Calculated properties

| Crystal | Symmetry | System | Functional | Remark | Result | lab value |
|---|---|---|---|---|---|---|
| WNi4 | Immm | - | MACE-MPA-0 (machine-learned potential) | - | formation energy per atom -0.01 eV/atom | - |
| Ti2Si | P4/nmm | - | PET-MAD-S 1.6 (machine-learned potential) | - | elastic modulus C44 60.98 GPa; Poisson's ratio νH in the Hill approximation 0.303 | - |
| PtNiO4 | P-3m1 | 1 + 1 superlattice | HISS+SOC | - | conduction-band effective mass 1.31 m_e | - |
| GdCsSeS | P2/m | 1 + 1 superlattice | DFT-PBEsol | - | crystallographic density Dx 5.495 g/cm3; avg. NN distance rNN 2.975 Å; lattice constant a 7.200 Å; cell parameter along the b axis 4.158 Å; unit cell dimension c 8.448 Å; conventional-cell β 106.5 deg | - |
| Sn2In2AuSb | P2/c | 2 + 2 superlattice | DFT-HSE06 | - | calculated band-gap energy 0.00 eV | - |
| ZnAuCa | Pnma | - | DFT-PBEsol | - | formation energy per atom -0.61 eV/atom | - |
| NiCoMo2 | Pmm2 | - | r2SCAN+rVV10 | - | formation energy per atom 0.09 eV/atom | - |
| SnHgSr2 | P4/mmm | - | MS-PBEl | doubtful: it includes the strain energy of another functional's geometry | formation energy per atom -0.64 eV/atom | - |
| CoFe3Mo | Cm | - | EAM (force field) | - | Hill shear modulus 76.63 GPa; Young's modulus (Voigt–Reuss–Hill average) 201.8 GPa; Poisson's ratio νH in the Hill approximation 0.317; longitudinal sound speed in the polycrystalline material 5.732 km s⁻¹; transverse acoustic velocity vT in polycrystalline form 2.970 km s⁻¹; Debye temperature derived from elastic moduli 428.5 K | - |
| HgAsP | R3m | - | DFT-PBEsol | - | lattice constant a 3.396 Å; unit cell dimension c 21.40 Å; crystallographic density Dx 7.143 g/cm3; avg. NN distance rNN 2.705 Å; mean bond length at the Hg site for 12-fold coordination 3.449 Å | - |
| PtIrFeCr | Pmm2 | 1 + 1 superlattice | MACE-MPA-0 (machine-learned potential) | not the ground state | compression modulus 205 GPa | - |
| Rh3GdC | Pm-3m | - | DFT-r2SCAN | - | magnetic moment per atom 1.40 μ_B/atom | saturation moment per atom 1.402 μB (cubic perovskite, powder, in a saturating field, SQUID magnetometry) |
| AgAlSe2 | Pmn21 | - | DFT-PBEsol | - | cell volume per atom 24.3 Å³/atom | AgAlSe2 (I-42d): volume 23.83 Å³/atom (diffraction) |
| NpAlGa | P6/mmm | 1 + 1 superlattice | DFT-PBEsol | - | transverse acoustic velocity vT in polycrystalline form 2.063 km s⁻¹; Debye temperature derived from elastic moduli 261.3 K | - |
| Ag2CaSrAsP | P3m1 | 1 + 1 superlattice | DFT-HSE06 | - | cell volume per atom 23.0 Å³/atom | - |
| Fe2Ni5Pd5 | Pmma | 2 + 2 superlattice | PET-OMat-S (machine-learned potential) | - | compression modulus 145 GPa | - |